r2SCAN+rVV10 gives NiCuLiF6 (#148) a site magnetic moment (max.) of 1.44 Bohr magnetons, a μ0M of 0.00 T and an energy of the lowest non-ferromagnetic order relative to the ferromagnetic state of -126.1 meV per magnetic atom.
DFT-PBE gives GdSF (#129) a cell volume per atom of 17 Å³ per atom. In experiments on GdSF (P4/nmm), the volume is 16.75 Å³/atom (diffraction).
DFT-r2SCAN predicts that LuHO (#129) has a crystallographic density Dx of 10.72 g/cc and an E_coh of 5.63 eV/atom.
r2SCAN+rVV10 gives BiGeTe3 (#162) a heat of formation of -0.2 eV/atom.
DFT-HSE06 predicts that Li2ZnGeS4 (Pc) has a calculated Eg^dir of 4.04 eV. In the lab, it shows a band gap of 3.49 eV (β, monoclinic).
DFT-r2SCAN gives Zr4Re7Si6 (Im-3m) (no spin) a shear modulus of 81 GPa and an E of 218 GPa.
r2SCAN+U gives NiTiB2O6 (#148) a cell volume per atom of 9 Å³ per atom.
r2SCAN+rVV10 predicts that Na2S (Pnma) has a magnetization M of 0.0 μB per atom.
r2SCAN+U predicts that Fe9Si3O16 (R3m) has a heat of formation of -2.0 eV/atom.
r2SCAN+rVV10 gives Y2SnSe5 (C2/c) a cell volume per atom of 25 Å³ per atom.
r2SCAN+rVV10 predicts that Sr2RaI6 (#162) has a cell volume per atom of 50 Å³ per atom.
DFT-r2SCAN gives OsBeSi (Pnma) a crystallographic density Dx of 11.08 g/cc, an energy relative to the most stable decomposition products of 50 meV atom⁻¹ and an E_coh of 5.99 eV/atom.
DFT-r2SCAN gives ZnNiSi (#216) a cell volume per atom of 14 Å³ per atom.
a study of an altermagnet's splitting in HSE06 (with r2SCAN's k-mesh correction) predicts that MnLi2O2 (#24) (remark: from a coarse k-mesh) has an average altermagnetic spin splitting (HSE06) of 0.085 eV.
DFT-PBE gives BaPbB2O6 (#148) a crystallographic density Dx of 5.40 g/cc, an energy relative to the most stable decomposition products of -5 meV atom⁻¹ and an E_coh of 5.74 eV/atom.
DFT-r2SCAN predicts that TaLi2NaO4 (#31) has a crystallographic density Dx of 4.70 g/cc, an energy relative to the most stable decomposition products of 53 meV atom⁻¹ and an E_coh of 5.54 eV/atom.
r2SCAN+U gives Na3Fe7O12 (C2/m) (remark: the magnetic order is undecided) a site magnetic moment (max.) of 3.97 Bohr magnetons, a μ0M of 0.00 T and an energy of the lowest non-ferromagnetic order relative to the ferromagnetic state of -50 meV per magnetic atom.
HSEsol gives LiBaBr3 (P63/m) a calculated Eg^dir of 5.81 eV, a crystallographic density Dx of 4.76 g/cc and an energy relative to the most stable decomposition products of 48 meV atom⁻¹.
DD-r2SCANH with spin-orbit coupling predicts that Cs2ZnSiS4 (C2) has a calculated energy band gap of 5.8 eV.
TASK predicts that CaLuAlO4 (Aem2) has a calculated energy band gap of 6.2 eV.
DFT-HSE06 predicts that Hf2Cd3O7 (#36) has a magnetization M of 0.0 μB per atom.
DFT-r2SCAN gives Si3ON3H (#4) a cell volume per atom of 12 Å³ per atom.
DFT-r2SCAN predicts that SrAu2Al2 (P4/nmm) has a shear modulus of 29 GPa and an E of 79 GPa.
DFT-HSE06 predicts that CuRuCeP2 (#129) has a calculated energy band gap of 0.0 eV.